Calculated properties

Task: estimate the EAM (force field) result for CoPt3Fe12 (P4/mmm) (remark: doubtful: it relaxed to a cell whose proportions differ from the given one's by over 8%).
Answer: volume 11.5 Å³ per atom

Task: estimate the rev-vdW-DF2 result for SnZr2Se3Te3 (P3m1).
Answer: volume 27.9 Å³ per atom

Q: What does EAM (force field) give for cubic PdFe (No. 221) (remark: not the ground state)?
A: The volume is 13.1 Å³ per atom.

Task: estimate the PET-OMat-S+D3(BJ) (machine-learned potential) result for rhombohedral RbK2Cu3P2 (No. 166) (+0.75% uniaxial strain along [11-20]).
Answer: volume 22.7 Å³ per atom

Task: estimate the r2SCAN meta-GGA result for Hg2Cd3Se3Te2 (Cm).
Answer: volume 31.6 Å³ per atom

Task: estimate the PET-MAD-S 1.6 (machine-learned potential) result for orthorhombic MgCd4Zn2Te7 (No. 44) (+2% uniaxial strain along [100]).
Answer: volume 33.2 Å³ per atom

Q: What does r2SCAN meta-GGA give for monoclinic RuZr5N5 (No. 12)?
A: The volume is 12.8 Å³ per atom.

Task: estimate the r2SCAN+rVV10 result for tetragonal NaLaSn2O6 (No. 123).
Answer: volume 13.1 Å³ per atom

Q: What does DFT (PBEsol) give for tetragonal MnFeNi4Ga2 (No. 123) (+1% uniaxial strain along [001])?
A: The volume is 11.5 Å³ per atom.

Task: estimate the PET-OMat-S (machine-learned potential) result for tetragonal Ru5CoNi2 (No. 139) (at 16 GPa).
Answer: volume 12.1 Å³ per atom

Q: What does rev-vdW-DF2 give for orthorhombic HfBr2I2 (No. 65)?
A: The volume is 34.9 Å³ per atom.

Task: estimate the vdW-DF2 result for cubic HgMoF6 (No. 225).
Answer: volume 33.9 Å³ per atom

Task: estimate the r2SCAN meta-GGA result for orthorhombic HfTi2C (No. 65).
Answer: volume 15.6 Å³ per atom

Task: estimate the DFT (PBEsol) result for rhombohedral Na5InF8 (No. 166) (started as C2/m).
Answer: volume 15.0 Å³ per atom

Q: What does r2SCAN meta-GGA give for rhombohedral InAl4PSb4 (No. 160)?
A: The volume is 28.7 Å³ per atom.

Task: estimate the r2SCAN meta-GGA result for monoclinic Si4C3Ge (No. 6).
Answer: volume 12.6 Å³ per atom

Q: What does DFT (PBEsol) give for triclinic Cs2PbO2 (No. 2)?
A: The volume is 27.9 Å³ per atom.

Measurements on Fe3Pt (Pm-3m) find a volume of 14.49 Å³/atom (diffraction).
Task: estimate the DFT (PBEsol) result for monoclinic Fe3Pt (No. 10).
Answer: volume 12.6 Å³ per atom

Measurements on Li3N (P6/mmm) find a volume of 11.36 Å³/atom (diffraction).
Q: What does HSE06 hybrid DFT give for cubic Li3N (No. 221)?
A: The volume is 14.3 Å³ per atom.

Experiment gives ZnS (8-layer polytype, P63mc) a volume of 19.71 Å³/atom (diffraction).
Task: estimate the r2SCAN meta-GGA result for ZnS (P63/mmc).
Answer: volume 16.4 Å³ per atom

Q: What does PET-MAD-S 1.6+D3(BJ) (machine-learned potential) give for monoclinic Ag2ZnSnSTe3 (No. 8)?
A: The volume is 29.0 Å³ per atom.

Q: What does r2SCAN meta-GGA give for tetragonal Zr3Fe2Cu (No. 123)?
A: The volume is 16.2 Å³ per atom.

Q: What does GFN1-xTB (tight binding) give for monoclinic HfZr3S3Se5 (No. 8) (at 8 GPa) (remark: doubtful: it relaxed to a cell whose proportions differ from the given one's by over 8%)?
A: The volume is 20.6 Å³ per atom.

Task: estimate the r2SCAN meta-GGA result for tetragonal Rb2MoOCl5 (No. 107).
Answer: volume 27.3 Å³ per atom

Task: estimate the PET-OMat-S (machine-learned potential) result for tetragonal TaMn4Mo5 (No. 123).
Answer: volume 14.2 Å³ per atom

Task: estimate the r2SCAN+rVV10 result for rhombohedral Bi3SbTe6 (No. 166).
Answer: volume 34.6 Å³ per atom

Task: estimate the DFT (PBEsol) result for triclinic Rb4SiO4 (No. 2) (-1% uniaxial strain along [100]).
Answer: volume 19.8 Å³ per atom

Q: What does TM give for tetragonal PtPd5As (No. 123) (-1.5% biaxial strain in the (001) plane)?
A: The volume is 15.2 Å³ per atom.

Q: What does DFT (PBEsol) give for triclinic La4Pd3Rh (No. 2) (P1 order with 25% unlike pairs)?
A: The volume is 24.1 Å³ per atom.

In experiments on C20H8S2 (P21/c) at ambient pressure, the volume is 10.75 Å³/atom (173 K, diffraction).
Q: What does PET-MAD-S 1.6+D3(BJ) (machine-learned potential) give for monoclinic C20H8S2 (No. 14) (at 6 GPa)?
A: The volume is 8.5 Å³ per atom.

When LaAlO3 (R-3c) is measured, the volume is 10.85 Å³/atom (diffraction).
Q: What does LAK give for rhombohedral LaAlO3?
A: The volume is 11.1 Å³ per atom.

Task: estimate the HSE06 hybrid DFT result for tetragonal Rb3NbO4 (No. 121).
Answer: volume 24.6 Å³ per atom